Calculated properties

compound, space group, system, method, remark, result, experiment
Co, "Fm-3m, No. 225", spin-restricted, DFT-LDA, -, average volume per atom 10 Å³/atom, "Co (Fm-3m): volume = 11.13 Å³/atom (291 K, diffraction)"
Fe3Rh, "Fm-3m, No. 225", -, DFT (PBE), doubtful: it includes the strain energy of another functional's geometry, ΔH_f 0.0 eV atom⁻¹, -